Simulation summary

BiAlSe₃ (bismuth aluminum selenide) [Ama2, #40] by r2SCAN+D4 → volume per atom 29 Å^3/atom
ilmenite-type ZnGeO₃ by optB86b-vdW → volume per atom 10 Å^3/atom
CdInPS [R3m, #160] by HSE06+D3 → volume per atom 25 Å^3/atom
ferroelectric LiTaO3 [R3c] by r2SCAN+rVV10 → volume per atom 10 Å^3/atom [measured: volume 10.56 Å³/atom (diffraction)]
NaLa(CO₃)₂ [Pmc2₁, #26] by r2SCAN+rVV10 → volume per atom 12 Å^3/atom
In4Se5S [C2/m] by DFT-r2SCAN → volume per atom 26 Å^3/atom
MgAg₃Au₂ intermetallic [R32, #155] by DFT-r2SCAN → volume per atom 17 Å^3/atom
Li₂₄Nb₇WO₃₂ (lithium niobium tungsten oxide) [Cm, #8] by DFT-r2SCAN → volume per atom 9 Å^3/atom
IrZn intermetallic [Pm3̄m, #221] by DFT-r2SCAN → volume per atom 14 Å^3/atom
ZrCuSn intermetallic [Pnma, #62] by DFT-r2SCAN → volume per atom 19 Å^3/atom
BeGa2S4 [I-4] by DFT-r2SCAN → volume per atom 19 Å^3/atom
InSn₂Ge₄Te₈ [P1̄, #2] by r2SCAN+rVV10 → volume per atom 31 Å^3/atom
Y₂Pd₅Ga₅ intermetallic [Pmmm, #47] by DFT-r2SCAN → volume per atom 17 Å^3/atom
Zr4Ni3Ir [Pmm2] by DFT (LDA) → volume per atom 16 Å^3/atom
TlZnF₃ (thallium zinc fluoride) [Pm3̄m, #221] by DFT-r2SCAN → volume per atom 14 Å^3/atom
Fe2WO6 [P42/mnm] by r2SCAN+U → volume per atom 11 Å^3/atom [measured: Fe2WO6 (Pbcn): volume 10.59 Å³/atom (diffraction)]